GGA-PBEsol predicts that Sr in Fm$\bar{3}$m has a ρ of 2.806 g/cm³, a mean nearest-neighbour (NN) spacing of 4.186 Å, a lattice parameter a of 5.919 Å and a ⟨d$_{NN}$⟩ (Sr site, 12-fold coordination) of 4.186 Å. In the lab, it shows a density of 2.6 g/cm³ (α (fcc)) and a = 6.087 Å (cubic).
GGA-PBE gives MgZn$_2$Se$_2$Te in P3m1 (same cell size and shape as CdZn$_2$Se$_2$Te) an average electron effective mass of 0.11 mₑ.
GGA-PBEsol gives c-BN (at 8 GPa) a mean κ$_{lat}$ (T = 300 K) of 992.2 W/mK and an isotropic average of the lattice thermal conductivity tensor at 300 K in the absence of isotopic disorder of 2057 W/mK. Measurements on BN (cubic, F-43m) at ambient pressure find a thermal conductivity of 760 W/(m K) (300 K).
GGA-PBE predicts that wurtzite CdS in P6$_3$mc has a bulk modulus K of 54 GPa. Measurements on CdS (P63mc) find a bulk modulus of 61.4 GPa (hexagonal, single crystal, 293 K, Reuss value from single-crystal elastic constants).
GLLB-SC predicts that rock salt SrS in Fm$\bar{3}$m (under biaxial strain of +2.4% in the (001) plane) has a reciprocal of the direction-averaged inverse hole effective mass of 0.666 mₑ.
GGA-PBE predicts that BiScAl$_2$N$_4$ (bismuth scandium aluminum nitride) in R$\bar{3}$m (remark: doubtful: it includes the strain energy of another functional's geometry) has an E$_f$ of -0.83 eV/atom.
GGA-PBEsol gives bcc Ta a D(E) averaged from about 0.2 eV below to about 0.2 eV above E$_F$ of 1.305 states/eV per atom, a Fermi velocity averaged over the Fermi surface of 6.128 10⁵ m/s, a Hill shear modulus of 70.37 GPa, a Young's modulus E in the Hill approximation of 189.8 GPa, an elastic constant C$_{11}$ of 291.1 GPa and an elastic constant C$_{12}$ of 168.5 GPa. In the lab, it shows a shear modulus of 69 GPa (annealed), a Young's modulus of 186 GPa (bulk), a C11 of 266 GPa (bcc) and a C12 of 161 GPa (single crystal, 300 K).
MACE-MPA-0 (machine-learned potential) predicts that ZrVC$_2$ (zirconium vanadium carbide) in R3m has a lowest zone-center optical phonon frequency (negative if imaginary) of 124.6 1/cm.
GGA-PBEsol predicts that ordered LiMg$_{0.25}$Zn$_{0.75}$As in P$\bar{4}$3m has an isotropic aggregate V$_P$ of 5.108 km/s, a shear sound speed (polycrystalline) of 3.104 km/s and a Debye temperature from elastic wave velocities of 392.7 K.
GGA-PBEsol predicts that α-LiAlO2 in R-3m has a static dielectric constant of 11.3.
MACE-MPA-0+D3(BJ) (machine-learned potential) predicts that B3N2P in I-4m2 (+1% biaxial strain in the (100) plane) has a cell volume per atom of 7.5 Å3/atom.
GGA-PBEsol gives L12 Ti3Al in Pm-3m an isotropic aggregate V$_P$ of 6.979 km/s, a shear sound speed (polycrystalline) of 4.018 km/s and a Debye temperature from elastic wave velocities of 527.1 K. When Ti3Al (P63/mmc) is measured, the Debye temperature is 495 K (polycrystal, calorimetric, specific heat).
rev-vdW-DF2 predicts that CsCl-type RhMg in Pm-3m (remark: doubtful) has a D(E) averaged from about 0.2 eV below to about 0.2 eV above E$_F$ of 0.596 states/eV per atom and a Fermi velocity averaged over the Fermi surface of 6.193 10⁵ m/s.
vdW-DF-C09 gives HfPtSi (hafnium platinum silicide) in F$\bar{4}$3m (under biaxial strain of +2.4% in the (001) plane) a cell volume per atom of 18.9 Å3/atom. In the lab, unstrained HfPtSi (Pnma) shows a volume of 15.91 Å³/atom (diffraction).
GGA-PBEsol gives Ca4Te3Se in Pm-3m a reciprocal of the direction-averaged inverse hole effective mass of 0.309 mₑ, a Hill shear modulus of 27.25 GPa, a Young's modulus E in the Hill approximation of 67.42 GPa, a highest phonon frequency at q = 0 for the cell used in the calculation of 191.8 1/cm, a ΔE$_{mix}$ vs. Fm$\bar{3}$m CaSe and Fm$\bar{3}$m CaTe of 31.85 meV/atom and a Poisson's ratio (Hill) of 0.237.
revPBE gives RbO$_2$ (rubidium oxide) in I4/mmm (remark: doubtful: it includes the strain energy of another functional's geometry) an E$_f$ of -0.63 eV/atom. In experiments on RbO2 (CaC2 type, I4/mmm), the formation enthalpy is -288 kJ/mol.
GGA-PBEsol gives WMoSi (tungsten molybdenum silicide) in R3m (remark: without LO-TO splitting) a top zone-centre optical mode of 365 1/cm.
PBEsol on HSE06 bands + spin-orbit coupling predicts that Mg2Si in Fm-3m (-1.5% uniaxial strain along [110]) (remark: doubtful) has a mean transverse hole mobility μ$_h$ (⊥ loading axis, T = 300 K) of 120.1 cm²/Vs. Experiment gives unstrained Mg2Si (antifluorite, Fm-3m) a hole mobility of 70 cm²/(V s) (298 K).
PET-OMAD-S (machine-learned potential) predicts that ordered LiI$_{0.75}$Br$_{0.25}$ in Pm$\bar{3}$m has a Debye temperature from elastic wave velocities of 219.2 K.
PET-OMat-S (machine-learned potential) gives hcp Hf in P63/mmc (+4.5% shear strain between [1-100] and [11-20]) a strain energy per atom of 8.447 meV/atom and a shear stress of 2.646 GPa.
mBJ gives Pb$_2$CdTe$_3$ (lead cadmium telluride) in P$\bar{3}$m1 a calculated E$_g$ of 0.57 eV.
LDA gives 2H delafossite CuInO$_2$ (at 4 GPa) a calculated E$_g$ of 0.59 eV.
PET-OMat-S (machine-learned potential) predicts that hcp Cd (+4.5% shear, axes [0001] and [11$\bar{2}$0]) (remark: without LO-TO splitting) has a top zone-centre optical mode of 101 1/cm.
PET-OMAD-S (machine-learned potential) predicts that α-ThSi2-type LaSi$_2$ (same cell size and shape as SrSi$_2$) has a lowest zone-center optical phonon frequency (negative if imaginary) of -147.3 1/cm.
r²SCAN predicts that ordered Hf$_{0.5}$Ti$_{0.5}$N in R$\bar{3}$m has a ρ of 9.973 g/cm³, a mean nearest-neighbour (NN) spacing of 2.188 Å and a lattice parameter a of 3.117 Å.
r²SCAN predicts that zinc blende ZnS (under biaxial strain of +3% in the (001) plane) has a reciprocal of the direction-averaged inverse hole effective mass of 0.398 mₑ, a strain energy per atom of 9.542 meV/atom and an average of the two in-plane principal stresses (tension taken as positive) of 2.617 GPa. In experiments on unstrained ZnS (zincblende, F-43m), the hole mass is 0.59 m_e (300 K).
WC gives Zr$_3$MoAl$_2$N$_2$ (zirconium molybdenum aluminum nitride) in P3m1 (remark: doubtful: it includes the strain energy of another functional's geometry) an E$_f$ of -0.97 eV/atom.
GGA-PBEsol gives NaAg$_2$ intermetallic in Fd$\bar{3}$m (remark: without LO-TO splitting) a top zone-centre optical mode of 222 1/cm.
GGA-PBEsol gives antifluorite Li$_2$S in Fm$\bar{3}$m (+4.5% shear, axes [110] and [001]) a lowest zone-center optical phonon frequency (negative if imaginary) of 310.5 1/cm.
LAK predicts that PbAl$_2$C$_2$ (lead aluminum carbide) in P$\bar{3}$m1 has a cell volume per atom of 14.6 Å3/atom.
GGA-PBEsol gives TiSiSe in P4/nmm a cell volume per atom of 15.7 Å3/atom.
GGA-PBEsol gives wurtzite CdO in P63mc a Hill shear modulus of 16.27 GPa, a Young's modulus E in the Hill approximation of 46.35 GPa, an elastic constant C$_{11}$ of 137.1 GPa, an elastic constant C$_{12}$ of 105.1 GPa, an elastic constant C$_{13}$ of 90.71 GPa and an elastic constant C$_{33}$ of 103.7 GPa.